Q: What does r²SCAN+U give for Na2Ni2TeO6 (space group Pnma)?
A: The cell volume per atom is 11.8 A^3/atom.

Task: estimate the r²SCAN result for monoclinic K2GeO2S (space group #12).
Answer: cell volume per atom 21.6 A^3/atom

Q: What does r²SCAN+rVV10 give for orthorhombic AsOBr3 (space group #62)?
A: The cell volume per atom is 28.2 A^3/atom.

Q: What does PBE give for SrMoN2 (space group P63/mmc)?
A: The cell volume per atom is 12.5 A^3/atom.

Task: estimate the r²SCAN+rVV10 result for tetragonal AgSn2SbTe4 (space group #123).
Answer: cell volume per atom 29.5 A^3/atom

Task: estimate the HSE06 result for triclinic AgBe3AlTe5 (silver beryllium aluminum telluride) (space group #1).
Answer: cell volume per atom 25.4 A^3/atom

Q: What does r²SCAN+U give for WF4 (space group Fmmm)?
A: The cell volume per atom is 12.9 A^3/atom.

Task: estimate the r²SCAN+U+rVV10 result for orthorhombic BaCrO2 (barium chromium oxide) (space group #63).
Answer: cell volume per atom 16.7 A^3/atom

Q: What does r²SCAN+rVV10 give for RhSbAs (space group Pmn21)?
A: The cell volume per atom is 19.6 A^3/atom.

In experiments on KNaLaNbO5 (P4/nmm), the volume is 15.55 Å³/atom (diffraction).
Q: What does r²SCAN give for tetragonal KNaLaNbO5 (space group #129)?
A: The cell volume per atom is 15.4 A^3/atom.

Task: estimate the HSE06 result for rhombohedral KScTe2 (potassium scandium telluride) (space group #166).
Answer: cell volume per atom 32.5 A^3/atom

Task: estimate the HSE06 result for PbPtO2 (space group Imma).
Answer: cell volume per atom 15.4 A^3/atom

Task: estimate the r²SCANh result for tetragonal PbLaO2Cl (space group #107).
Answer: cell volume per atom 21.0 A^3/atom

Q: What does r²SCAN+U give for CaFe2O4 (space group P21/m)?
A: The cell volume per atom is 12.2 A^3/atom.

Q: What does r²SCAN give for Ba2LaVO6 (space group Cmc21)?
A: The cell volume per atom is 18.4 A^3/atom.

Q: What does r²SCAN give for tetragonal Li10Ag2O7 (lithium silver oxide) (space group #119)?
A: The cell volume per atom is 9.4 A^3/atom.

Task: estimate the r²SCAN+rVV10 result for monoclinic Ni2MnGeO6 (space group #12).
Answer: cell volume per atom 9.9 A^3/atom

Q: What does HSE06 give for NaLuW2O8 (space group C2/c)?
A: The cell volume per atom is 18.3 A^3/atom.

Task: estimate the HSE06+D3 result for monoclinic LiSbBr4 (space group #10).
Answer: cell volume per atom 27.8 A^3/atom

Q: What does r²SCAN give for tetragonal EuRe4B4 (europium rhenium boride) (space group #86)?
A: The cell volume per atom is 13.0 A^3/atom.

Task: estimate the r²SCAN result for hexagonal intermetallic LaPt2Tl (space group #194).
Answer: cell volume per atom 22.5 A^3/atom

Q: What does PBE give for orthorhombic Ac2O2Se (space group #38)?
A: The cell volume per atom is 24.6 A^3/atom.

Task: estimate the r²SCAN+U result for rhombohedral CaFeO3 (calcium ferrate(IV)) (space group #146).
Answer: cell volume per atom 11.8 A^3/atom

Task: estimate the r²SCAN result for tetragonal Na2HgS2 (sodium mercury sulfide) (space group #139).
Answer: cell volume per atom 36.1 A^3/atom